Computed values

NbAlB4 in Pmmm, -1.2% biaxial strain in the (100) plane by PBE+SOC → density of states within about 0.2 eV of the Fermi level 0.216 states/eV per atom
Pd in Fm-3m by SCAN → volume 14.9 Å³ per atom [experimental value: volume = 14.75 Å³/atom (diffraction)]
CuInSSe in R3m, #160, +1% axial strain in the [11-20] direction by hybrid DFT (HSE06) (remark: doubtful: the step to a band edge, which was taken from another method's bands, may not hold here) → calculated smallest direct gap 0.261 eV [experimental value: unstrained CuInSSe (alloy, I-42d): band gap = 1.2 eV]
ScMg2Se3F in P-6m2, #187, biaxially strained by +3% in the (0001) plane, cell otherwise fixed by DFT (PBEsol) (remark: without LO-TO splitting) → highest zone-center phonon frequency 324 cm⁻¹
SiTi in Fm-3m, -1.5% biaxial strain in the (001) plane by PET-MAD-S 1.6 (machine-learned potential) → energy relative to the unstrained cell 7.435 meV/atom, mean in-plane stress, positive in tension -5.171 GPa
cubic ScPb2TaO6 in Fm-3m, #225 by DFT (PBEsol) → formation energy -2.46 eV per atom
α-AlAsO4 by PBE0@PBE → calculated band gap 6.78 eV
SrVAs2 in P21/c, #14 by DFT (PBEsol) → net magnetic moment 0.25 μB per atom
SnZr2O6 in C2, #5 by HSE06+D3(BJ)-ATM → calculated band gap 5.44 eV
MgLi6Zn in P4/mmm, #123, using the MgAg6Zn cell parameters by LDA (VWN) → density of states within about 0.2 eV of the Fermi level 0.408 states/eV per atom
InVTe4 in P2/m, +2.25% biaxial strain in the (001) plane by DFT (LDA) → density of states within about 0.2 eV of the Fermi level 0.780 states/eV per atom, spin polarisation near the Fermi level 4.80 %, largest spin moment on one atom 0.350 μB
ZrCo3P2 in P6/mmm, #191 by DFT (PBE) (remark: doubtful) → net magnetic moment 0.19 μB per atom
WMoPt3Al7 in P312, -1.5% biaxial strain in the (11-20) plane by DFT (PBE) → volume 15.1 Å³ per atom
AlGaSb2 in P-4m2, #115 by DFT (PBE) → calculated smallest direct gap 0.343 eV
Na4SSe in P4/mmm, #123, biaxially strained by -2% in the (001) plane by PET-MAD-S 1.6 (machine-learned potential) (remark: without LO-TO splitting) → highest zone-center phonon frequency 243 cm⁻¹
Cd2ZnTe3 in P3m1, #156, biaxially strained by -3.6% in the (0001) plane by DFT (PBE) → energy relative to the unstrained cell 21.05 meV/atom, mean in-plane stress, positive in tension -2.744 GPa
HfMoN2 in P-6, #174 by DFT (PBE) → lattice constant a 5.269 Å, lattice constant c 5.852 Å, density 10.71 g/cm³, mean distance to the nearest neighbour 2.070 Å
AuTlTe2 in I-4m2 by PBEsol+D4 → density of states within about 0.2 eV of the Fermi level 0.461 states/eV per atom, mean Fermi velocity 6.952 10⁵ m/s
W2S3Se in P-3m1, #164, P-3m1 ordered phase, 5% dissimilar pairs by DFT (r2SCAN) → calculated band gap 0.94 eV
InGaAlN3 in Cm, #8 by HSE06@PBE → calculated band gap 2.25 eV
pyrochlore Lu2Ti2O7, biaxially strained by -3% in the (001) plane, cell otherwise fixed by DFT (PBEsol) → energy relative to the unstrained cell 34.44 meV/atom, mean in-plane stress, positive in tension -17.18 GPa
TaW2Mo in F-43m, #216 by PET-OMat-S (machine-learned potential) → shear modulus (Hill average) 105.4 GPa, Young's modulus (Hill average) 278.6 GPa, elastic constant C11 419.8 GPa, elastic constant C12 179.5 GPa, elastic constant C44 96.59 GPa, Poisson's ratio (Hill average) 0.321
Y3AlO6 in Cm, +2.4% biaxial strain in the (001) plane, other dimensions held by DFT (PBEsol) (remark: doubtful) → hole mass (harmonic mean over directions) 3.760 m_e
W3Re in P2/m, #10, biaxially strained by +2% in the (001) plane by DFT (PBEsol) → calculated band gap 0.00 eV [experimental value: unstrained W3Re (A15, Pm-3n): band gap = 0 eV (a metal, no gap)]